DFT results

PdCu2AgCl6 (P-1, no. 2) by r²SCAN+U+rVV10 => electrons per atom (filled shells, Cl 3p) 5.5, band centre from the Fermi level (filled shells, Cl 3p) -3.71 eV
Zr6Sn2O (P4/mnc) by DFT-r2SCAN => shear modulus 25.5 GPa, Young's modulus 71.7 GPa, Poisson ratio 0.40, density 7.36 g/cm³, hydrostatic bulk modulus 123 GPa, universal anisotropy index 25
ZnRb2SeS (P2_1/m, no. 11) by r²SCAN+rVV10 => nearest neighbours (Zn–S) 2.17 Å, nearest neighbours (Zn–Se) 2.46 Å, nearest neighbours (Rb–S) 3.19 Å
Sn3Ca2O8 (C2/m, no. 12) by DFT-HSE06 => calculated least direct gap 4.60 eV, calculated band gap with spin-orbit coupling 4.33 eV, calculated least direct gap with spin-orbit coupling 4.61 eV
C24H12 (P2_1/c, no. 14) by r²SCAN+rVV10 => nearest neighbours (C–H) 1.08 Å, nearest neighbours (C–C) 1.37 Å
ZrHfAs2S2 (Imm2, no. 44) by DFT-r2SCAN => unscreened plasma energy of free electrons 1.84 eV, least unscreened plasma energy over polarisations 0.87 eV, lowest plasmon 20.28 eV, sunlight absorbed by an opaque piece 57 %, daylight through a 10 nm film 29 %, width of hyperbolic range 0.21 eV
PaNiBaS3 (Cmcm, no. 63) by DFT-r2SCAN => distance to the next valence band of its spin 0.00 eV
GaCdIO6 (P-31c, no. 163) by DFT-r2SCAN => calculated least direct gap with spin-orbit coupling 2.40 eV
9R-MnBaO3 by r²SCAN+U shifted to the HSE06 gap => refractive index at 589 nm (across c) 2.33, refractive index at 589 nm (along c) 2.50
NaAu2Ga4 (Pnma) by DFT-r2SCAN => unscreened plasma energy of free electrons 4.22 eV, least unscreened plasma energy over polarisations 3.40 eV, lowest plasmon 13.27 eV, plasmonic quality −ε1/ε2 at 633 nm 0.55, sunlight absorbed by an opaque piece 30 %, daylight through a 10 nm film 21 %
ZnNiY (Pnma, no. 62) by DFT-r2SCAN => wavelength (dip in reflectance) 550 nm, reflectance (dip in reflectance) 56 %
Ir2RhNi (I-4m2, no. 119) by DFT-r2SCAN => volume 13.3 Å³ per atom
Ba3OTe2 (Pnma) by r²SCAN+rVV10 => calculated least direct gap 2.03 eV, calculated band gap with spin-orbit coupling 1.88 eV
ZnAg2Mg4 (R-3m, no. 166) by DFT-r2SCAN => states at the Fermi level 0.29 per eV per atom
GaPt2Ba (Pmmn, no. 59) by DFT-r2SCAN => nearest neighbours (Pt–Ga) 2.57 Å, nearest neighbours (Ba–Pt) 3.32 Å
Tl3SbS4 (P-1, no. 2) by r²SCAN+rVV10 => field gradient Vzz (Sb) 3.60 ×10²¹ V/m², field gradient's asymmetry (Sb) 0.20, quadrupole coupling size (Sb) 47.3 MHz, highest NQR line (Sb) 14.1 MHz
GaZrSbO6 (P42nm), 121Sb Mössbauer spectrum by DFT-r2SCAN => isomer shift against InSb (Sb) 8.36 mm/s, quadrupole coupling (Sb) 1.87 mm/s, field gradient Vzz (Sb) -4.27 ×10²¹ V/m², field gradient's asymmetry (Sb) 0.12
ReNaF8 (P4/nmm, no. 129) by r²SCAN+SOC => r2SCAN gap with the coupling 2.13 eV
Al4Ni2YCa (Amm2, no. 38) by DFT-r2SCAN => wavelength (dip in reflectance) 580 nm, reflectance (dip in reflectance) 49 %
Co4Hf4Si7 (I4/mmm, no. 139) by DFT-r2SCAN => reflectance (450 nm) 45 %, reflectance (550 nm) 45 %, reflectance (633 nm) 47 %, reflectance (650 nm) 47 %
Zr2ScMgN4 (Imma, no. 74) by DFT-r2SCAN => formation energy -1.84 eV per atom
Cu6Ca5O12 (P2/c, no. 13) by DFT-r2SCAN => hole mass (along c) 2.5 m_e, hole mass (normal to the bc plane) 40 m_e
CrTlRb2F6 (Fm-3m, no. 225) by DFT-HSE06 => calculated band gap 5.59 eV
TaNiRh2 (P4/mmm) by DFT-r2SCAN => mean Bader basin volume (Ta) 12.2 Å³, mean Bader basin volume (Ni) 11.5 Å³, mean Bader basin volume (Rh) 15.6 Å³
Ag3SF (R3, no. 146) by DFT-r2SCAN => bulk modulus 49 GPa
Nb2TaSe4S2 (Cm, no. 8) by r²SCAN+rVV10 => volume 21.5 Å³ per atom
Rh3Ba8O (R-3m, no. 166) by r²SCAN+rVV10 => shear modulus 5.6 GPa, Young's modulus 14.9 GPa, Poisson ratio 0.33, density 4.98 g/cm³, hydrostatic bulk modulus 13.4 GPa, universal anisotropy index 4.6
Hf6C3O2N (C2/m, no. 12) by DFT-r2SCAN => formation energy -1.79 eV per atom
AlIrCeH2 (P6_3/mmc, no. 194), Mössbauer signal from 193Ir nuclei by DFT-r2SCAN => isomer shift against Ir metal (Ir) 0.84 mm/s
PtRuTa2 (C2/m, no. 12) by DFT-r2SCAN => states at the Fermi level per eV per atom of its element (Ta 5d) 0.82, states at the Fermi level per eV per atom of its element (Ru 4d) 0.52, states at the Fermi level per eV per atom of its element (Pt 5d) 0.21
CuCeNa2F8 (P-1, no. 2) by DFT-r2SCAN => calculated least direct gap 0.96 eV
Cd2P3Cl (C2/c, no. 15) by DFT-HSE06 => calculated band gap 1.90 eV [measured: band gap = 1.87 eV (powder)]